Q: What does DFT-LDA give for pyrochlore Y₂Ru₂O₇?
A: The average DOS within approximately ±0.4 eV of the Fermi level is 0.658 states/eV per atom, the near-E_F spin polarization is -8.14 % and the largest on-site spin moment is 0.127 μB.
In experiments on it, the ordered moment is 1.36 μB (cubic pyrochlore, for Ru, neutron powder diffraction).

Task: estimate the DFT (PBEsol) result for a silicon-on-aluminum substitution in Ta₃W₃Al₂ (R32) (12.5% Si) (remark: doubtful).
Answer: average DOS within approximately ±0.4 eV of the Fermi level 0.662 states/eV per atom

Q: What does r2SCAN meta-GGA give for Mg₂La (I4₁/amd)?
A: The average DOS within approximately ±0.4 eV of the Fermi level is 0.877 states/eV per atom.

Task: estimate the DFT (PBE) result for ordered Hf₀.₅Zr₀.₅Se₂ (R3̄m).
Answer: average DOS within approximately ±0.4 eV of the Fermi level 0.331 states/eV per atom